DFT results

- Sr2Eu2Sb2O (I4/mmm): r2SCAN+rVV10 E_f -1.87 eV/atom
- KNaSe (Pnma): r2SCAN+rVV10 energy cost of selenium loss to the elemental solid 3.95 eV per Se atom, mass fraction released as Se in the first step 56.0 %
- FeAl3O6 (iron aluminum oxide) (R3): DFT (PBEsol) net magnetization 0.00 μB per atom
- RbGd2F7 (rubidium gadolinium fluoride) (R-3m): DFT (PBE) max. atomic moment 6.78 Bohr magnetons, μ_0M_s 0.00 T, energetic preference for ferromagnetism over the lowest-lying alternative ordering 0.0 meV per magnetic atom
- BaZn(CO3)2 (P63/m): DFT (r2SCAN) density ρ 4.30 g cm⁻³, cohesive energy 5.57 eV/atom
- CoCrO3(PO4) (P2_1): r2SCAN+U max. atomic moment 2.97 Bohr magnetons, μ_0M_s 0.00 T, energetic preference for ferromagnetism over the lowest-lying alternative ordering -19 meV per magnetic atom
- intermetallic SmZn2Ga2 (I4/mmm): DFT (r2SCAN) E_f -0.57 eV/atom
- Zr6CoCd2 (P-62m): DFT (PBE) E_f -0.14 eV/atom
- NbMoH2 (niobium molybdenum hydride) (P-6m2): DFT (r2SCAN) net magnetization 0.00 μB per atom
- Co2Mn2O5(OH)3 (Pm): r2SCAN+rVV10 mean atomic volume 7.6 Å³/atom
- Cs2Te5 (cesium telluride) (Cmcm): r2SCAN+rVV10 shear modulus 8 GPa, E 21 GPa
- RaBaSiSeS3 (Pnma): a fit to the RPA's screening (on r2SCAN's bands) inverse range of the dielectric screening 1.24 Å⁻¹
- GeTc2O6 (P-31m): DFT (r2SCAN) E_f -1.66 eV/atom
- MnPd3H (manganese palladium hydride) (Pm-3m): DFT (r2SCAN) net magnetization 0.91 μB per atom
- Na2Ni3Se4 (sodium nickel selenide) (Immm): hybrid DFT (HSE06) calculated Eg^dir 1.74 eV
- Cs2CeGaI6 (cesium cerium gallium iodide) (Fm-3m): r2SCAN+U calculated band-gap energy 1.86 eV
- KBa2Zn3Si3 (potassium barium zinc silicide) (P-62m): DFT (PBE) mean atomic volume 27.0 Å³/atom
- Gd3AgO5 (gadolinium silver oxide) (R3m): r2SCAN+rVV10 E_f -3.10 eV/atom
- OsS2Br6 (C2/c): r2SCAN+rVV10 mean atomic volume 29.4 Å³/atom
- BaPtGe3 (barium platinum germanide) (I4mm): DFT (PBE) mean atomic volume 22.1 Å³/atom; vs lab value: volume 21.31 Å³/atom (293 K, diffraction)
- K4Ru2OCl10 (I4/mmm): hybrid DFT (HSE06) calculated Eg^dir 1.57 eV
- Ra2OsO5 (radium osmium oxide) (P4/mmm): DFT (r2SCAN) density ρ 8.32 g cm⁻³, cohesive energy 5.29 eV/atom
- intermetallic Hf2Au2In (P4_2/mnm): DFT (r2SCAN) mean atomic volume 19.9 Å³/atom
- CuReO4 (copper rhenium oxide) (Cc): DFT (r2SCAN) net magnetization 0.00 μB per atom